DFT results

Crystal & Space group & System & Theory & Remark & Average volume per atom [A^3/atom] & experiment \\
\hline
NiMoTa$_{2}$ & P4/mmm, tetragonal & - & DFT (PBEsol) & - & 15.2 & - \\
A15 niobium-germanium & - & +1.5% [001] uniaxial strain & r2SCAN meta-GGA & - & 17.1 & unstrained Nb3Ge (Pm-3n): volume = 17.25 Å³/atom (diffraction) \\
Ba2CuZn & R3m & at 4.5 GPa & optB88-vdW & - & 28.4 & - \\
CrW$_{2}$Se$_{4}$Te$_{2}$ & P3m1, trigonal & - & optB88-vdW & not the ground state; doubtful & 22.9 & - \\